Calculated properties

r2SCAN+rVV10 predicts that Ni(NH3)2I2 (diamminenickel(II) iodide) in C2, No. 5 has a largest site-resolved magnetic moment of 1.49 Bohr magnetons, a magnetization of 0.00 T and a min(E_non-FM) − E_FM of -2 meV per magnetic atom.
PBEsol+DMFT at 600 K with a fixed double counting, paramagnetic gives CuTiSnS4 in Imma, No. 74 (double counting: fixed, kelvin: 600) a DMFT gap in the paramagnetic phase of 0.0 eV, an effective mass enhancement from dynamical mean-field theory of 1.3, a Sommerfeld coefficient γ per formula unit from DMFT of 12.7 mJ/(mol K²), a maximum single-axis long-lived local moment of the paramagnetic phase from DMFT of 0.3 Bohr magnetons and a maximum instantaneous local moment along a single axis (DMFT) of 1.51 Bohr magnetons.
r2SCAN+U predicts that hexagonal FeInO3 in P63/mmc, No. 194 has an E(lowest collinear) − E(noncollinear) of 13.0 meV per magnetic atom, a noncollinear stabilization energy with the crystal structure held fixed of 16.8 meV per magnetic atom, an energy lowering from the most stable planar or collinear to a non-coplanar spin structure of 0.0 meV per magnetic atom, an E(trial's own order) − E(lowest order found, collinear or not) of 13.0 meV per magnetic atom, an angle between the nearest non-collinear spins of 120 degrees and a net magnetic moment per magnetic atom with unconstrained spin directions of 0.00 Bohr magnetons.
HSE06 hybrid DFT gives Li2CuN in P63/mmc, No. 194 a formation energy from the elements of -0.3 eV/atom.
vdW-DF-cx predicts that Sb2OSe2 in C2/m, No. 12 has a formation energy from the elements of -0.6 eV/atom.
DFT (PBE) predicts that Y3Sc3CoPd2 in P-62m has a formation energy from the elements of -0.5 eV/atom.
r2SCAN meta-GGA gives MnScRuO6 in P312 a largest site-resolved magnetic moment of 2.45 Bohr magnetons, a magnetization of 0.00 T and a min(E_non-FM) − E_FM of -34 meV per magnetic atom.
r2SCAN meta-GGA gives ScTiNi2Sn in P4/mbm, No. 127 a shear modulus G of 60.3 GPa and an E-modulus of 156 GPa.
r2SCAN meta-GGA predicts that Ti2WAl in P4/mmm, No. 123 has a magnetic moment of 0.0 Bohr magnetons per atom.
HSE06 hybrid DFT gives ScSbO4 in I-4 a formation energy from the elements of -2.1 eV/atom.
r2SCAN meta-GGA predicts that Ag3PO4 in Ccc2 has a formation energy from the elements of -1.2 eV/atom. In experiments on Ag3PO4 (cubic, P-43n), the formation enthalpy is -990 kJ/mol (298 K).
r2SCAN+rVV10 predicts that Li4Mg3V2N6 in C2/m, No. 12 has a magnetic moment of 0.0 Bohr magnetons per atom.
r2SCAN meta-GGA gives Cs2MgI2Cl4 in P4/mmm, No. 123 a magnetic moment of 0.0 Bohr magnetons per atom.
r2SCAN+rVV10 predicts that TiS2 (titanium disulfide) in Ibam, No. 72 has a calculated band-gap energy of 1.2 eV. Experiment gives TiS2 (P-3m1) a band gap of 0.3 eV (give or take 0.1, an indirect gap, at an unstated temperature, by angle-resolved photoemission, on a nearly stoichiometric sample).
r2SCAN+rVV10 gives Rb2C2O4 in Pbam a shear modulus G of 11 GPa and an E-modulus of 29 GPa.
r2SCAN+U gives MgMnO2 in R-3m a largest site-resolved magnetic moment of 4.24 Bohr magnetons, a magnetization of 0.00 T and a min(E_non-FM) − E_FM of -43 meV per magnetic atom.
r2SCAN meta-GGA gives LuTiSi in P4/nmm, No. 129 a formation energy from the elements of -0.7 eV/atom.
r2SCAN meta-GGA gives KFe(CN)3 in R-3m, No. 166 (element: Fe) a span of ⁵⁷Fe chemical isomer shifts among the iron sites of 0.48 mm/s and a ⁵⁷Fe Mössbauer quadrupole splitting ΔE_Q of 0.01 mm/s.
r2SCAN meta-GGA predicts that CaIrP in I41md, No. 109 has a magnetic moment of 0.0 Bohr magnetons per atom.
DFT (PBE) predicts that Mg2VNi3Sb3 in Imm2, No. 44 has a magnetic moment of 0.0 Bohr magnetons per atom.
r2SCAN+U predicts that CrV2O6 in Pc has a volume of 10 Å3/atom.
r2SCAN meta-GGA predicts that PtAl3 in Pnma has a volume of 16 Å3/atom.
r2SCAN+U+rVV10 gives NiMn12Cl21F5 in P1, No. 1 a calculated smallest valence-to-conduction band separation at the same k-point of 4.02 eV.
r2SCAN meta-GGA gives Zn2PtO4 in Imma, No. 74 a ρ_calc of 8.28 g cm⁻³, a signed distance to the hull of all other phases (positive above) of 13 meV atom⁻¹ and a cohesive energy E_c of 4.08 eV/atom.
r2SCAN with spin-orbit coupling predicts that ZnIn2Te4 in I-4 has a r²SCAN valence-band split-off gap Δ_so of 0.808 eV, a valence-band-edge spin splitting calculated with r²SCAN of 2 meV, a Rashba parameter at the VBM (r2SCAN) of 0.21 eV Å, a r2SCAN spin splitting at the conduction band minimum of 2 meV and a Rashba parameter at the conduction band minimum (r2SCAN) of 0.28 eV Å.
HSE06 hybrid DFT predicts that LuHfN2Cl in P3m1, No. 156 has a calculated band-gap energy of 3.1 eV.
r2SCAN+rVV10 gives KBa2Au2Bi in P-3m1 a K_0 of 31 GPa.
r2SCAN+rVV10 gives Y2NF2 in P-3m1, No. 164 a magnetic moment of 0.0 Bohr magnetons per atom.
DFT (PBE) gives LiI in Pnma a K_0 of 7 GPa. Experimentally, LiI (NaCl structure, Fm-3m) has a bulk modulus of 16.84 GPa (Murnaghan fit to 45 kbar, piston displacement compression).
r2SCAN meta-GGA gives Co2GeSiS6 in P42cm a ρ_calc of 3.23 g cm⁻³ and a cohesive energy E_c of 4.10 eV/atom.
r2SCAN+rVV10 predicts that Tl2SbAsO6 in P-31c has a formation energy from the elements of -1.3 eV/atom.
r2SCAN+rVV10 predicts that Li2MgSn in F-43m, No. 216 has a magnetic moment of 0.0 Bohr magnetons per atom.